CoGe₂O₆Sr in R3, No. 146 was studied in r2SCAN+U, where its magnetization M equals 0.0 Bohr magnetons per atom. Within r²SCAN, CrNiO₃ in R3̄, No. 148 is found to have a theoretical density of 5.62 g/cc and an electronic DOS g(E_F) of 0.215 per eV per atom. Eu2Ir5P2 in R-3m was studied in r²SCAN, where its bulk modulus B equals 186 GPa. Nb₅O₁₀Rb₃ in Amm2, No. 38 was studied in r²SCAN, where its theoretical density equals 5.49 g/cc, its cohesive energy of the solid equals 6.03 eV/atom and its electronic DOS g(E_F) equals 0.307 per eV per atom. monoclinic potassium chlorate was studied in HSE06+D3, where its computed direct gap E_g^dir equals 7.30 eV, its theoretical density equals 2.43 g/cc and its energy relative to the most stable decomposition products equals 126 meV/atom. As measured, it has a band gap of 8.0 eV (reflection and photoemission yield spectra) and a density of 2.32 g/cm³ (monoclinic). CrH3 in R-3c was studied in r²SCAN, where its magnetization M equals 0.0 Bohr magnetons per atom. Within r2SCAN+rVV10, NaPbSbTe₃ in Pmn2₁, No. 31 is found to have a magnetization M of 0.0 Bohr magnetons per atom. Within PBE, BeF₃H in P2₁2₁2₁, No. 19 is found to have a theoretical density of 1.62 g/cc and a cohesive energy of the solid of 4.47 eV/atom. h-yttrium indium oxide was studied in r²SCAN, where its theoretical density equals 5.97 g/cc, its energy relative to the most stable decomposition products equals 4 meV/atom and its cohesive energy of the solid equals 5.87 eV/atom. Within r2SCAN, harmonic, Ba₃ClS₄Sc in I4/mcm, No. 140 is found to have a min ω_opt(Γ) (r2SCAN, < 0 if imaginary) of 36 cm-1, a highest Γ-point phonon frequency without LO-TO splitting (r2SCAN) of 394 cm-1, a lowest wavenumber of the cell-doubling phonons calculated with r2SCAN (negative if imaginary) of -3 cm-1 and a highest phonon frequency calculated with r2SCAN of 436 cm-1. Within r2SCAN+rVV10, Sn16ICl8F55 in Pm is found to have a formation energy per atom of -2.4 eV/atom. Within r²SCAN, Li10CrSi3O14 in P1 is found to have a volume of 10 A^3/atom. Ga₂Ge₄La₃Rh₉ in P6̄2m, No. 189 was studied in r²SCAN, where its theoretical density equals 9.36 g/cc, its energy relative to the most stable decomposition products equals 2 meV/atom, its cohesive energy of the solid equals 5.45 eV/atom and its electronic DOS g(E_F) equals 0.41 per eV per atom. BiGe₂NaO₆ in R3, No. 146 (compare: mixture) was studied in RPBE against the same mixture, where its RPBE energy relative to the mixture of competing phases equals 216 meV/atom. cubic AlO₄V₂ was studied in PBE, where its magnetization M equals 0.0 Bohr magnetons per atom. RhNbO4 in C2/m (no spin) was studied in r²SCAN, where its theoretical density equals 6.48 g/cc and its cohesive energy of the solid equals 5.91 eV/atom. ClO₄SSc in C2/c, No. 15 was studied in r2SCAN+rVV10, where its volume equals 15 A^3/atom. Within r²SCAN, IrPtSi₂Th in P4/nmm, No. 129 is found to have a volume of 18 A^3/atom. Ac3Pt5Si in P-62m was studied in r²SCAN, where its Pt d-band mismatch vs. Cu (occupied states) equals 0.19 eV. BaMgP₂Zn in P3̄m1, No. 164 was studied in r²SCAN, where its shear elastic modulus equals 42 GPa and its Young's modulus equals 101 GPa. lithium tetrafluoroaluminate in C222₁, No. 20 was studied in r²SCAN, where its volume equals 11 A^3/atom. FeRuSiZn in I4̄m2, No. 119 was studied in r²SCAN, where its theoretical density equals 8.35 g/cc, its cohesive energy of the solid equals 4.46 eV/atom and its electronic DOS g(E_F) equals 0.59 per eV per atom. I₁₄MnW₄ in Cm, No. 8 was studied in r2SCAN+U+rVV10, where its magnetization M equals 0.0 Bohr magnetons per atom. Within r2SCAN+rVV10, AlMgSbSe in Pmn2₁, No. 31 is found to have a volume of 28 A^3/atom. Within r²SCAN, BaThAt6 in P-31c is found to have a computed electronic band gap of 3.2 eV. CaF₈LiW in I4̄, No. 82 was studied in r2SCAN+U, where its theoretical density equals 4.77 g/cc and its energy relative to the most stable decomposition products equals 13 meV/atom. Eu₄OSb₂ in I4/mmm, No. 139 was studied in r²SCAN, where its bulk modulus B equals 49 GPa. NaPrTe2 in Fd-3m was studied in PBE, where its theoretical density equals 5.06 g/cc and its energy relative to the most stable decomposition products equals -59 meV/atom. Within HSE06+D3, CsWOF5 in P1 is found to have a magnetization M of 0.0 Bohr magnetons per atom. Within r²SCAN, TlMnSe2 in R-3m is found to have a largest atomic magnetic moment of 4.05 Bohr magnetons, a net magnetization of 0.49 T, a modulus of the electron spin polarization P(E_F) of 87 % and a magnetic energy difference ΔE = E_other − E_FM (lowest-energy other order) of 28 meV per magnetic atom. RbHfTaO5 in C2/m was studied in r²SCAN, where its formation energy per atom equals -3.2 eV/atom. Within PBE, BCHoNi in P4/nmm, No. 129 (remark: 4f moments left out) is found to have a magnetization M of 0.0 Bohr magnetons per atom.